First-principles data

Calculations on Ba2 In4 O3 Sc6 Y2 [I4mm] with r2SCAN meta-GGA yield a formation energy of -1.45 eV per atom.
With r²SCANh, we obtain for Li4Ta7TeO22 [R-3] a formation energy of -2.77 eV per atom.
Calculations on Ta2TcB2 [Cmmm] with r2SCAN meta-GGA yield a formation energy of -0.80 eV per atom.
With r2SCAN meta-GGA, we obtain for In3 O7 V1 [R3m] a formation energy of -2.02 eV per atom.
Calculations on Si3N4 [P2/m] with r2SCAN meta-GGA yield a formation energy of -1.23 eV per atom. Experimentally, Si3N4 (β, P63) has a formation enthalpy of -852 kJ/mol.
With r²SCAN+U, we obtain for Hf1 Mg2 O6 Ti1 [R3] a formation energy of -3.35 eV per atom.
Calculations on As2 Ni1 Ta1 [P6₃/mmc] with r2SCAN meta-GGA yield a formation energy of -0.45 eV per atom.
With r²SCAN+rVV10, we obtain for B6 F24 Mg2 Tc1 [P1̄] a formation energy of -3.09 eV per atom.
With r2SCAN meta-GGA, we obtain for Co2 Cu1 Ir1 Te6 [P3̄1m] a formation energy of -0.16 eV per atom.
Calculations on Dy1 Na1 S2 [R3̄m] with r²SCAN+rVV10 yield a formation energy of -2.16 eV per atom.
Calculations on TaIr4Sn [I4/mmm] with r2SCAN meta-GGA yield a formation energy of -0.40 eV per atom.
With r²SCAN+rVV10, we obtain for langasite-type Sr₃Al₃TaSi₂O₁₄ a formation energy of -3.37 eV per atom.
With r2SCAN meta-GGA, we obtain for TiRhZn [P-3m1] a formation energy of -0.64 eV per atom.
With r2SCAN meta-GGA, we obtain for Al1 B4 Ir2 Ti3 [P6₃/mmc] a formation energy of -0.91 eV per atom.
With DFT (PBEsol), we obtain for Ti3W2B4C4 [R-3m] a formation energy of -0.50 eV per atom.
Calculations on molybdenum(IV) selenide (MoSe₂) [R3m] with HSE06+D3 yield a formation energy of -0.76 eV per atom. Measurements on MoSe2 (P63/mmc) find a formation enthalpy of -234.2 kJ/mol (powder, 298.15 K, fluorine-combustion calorimetry).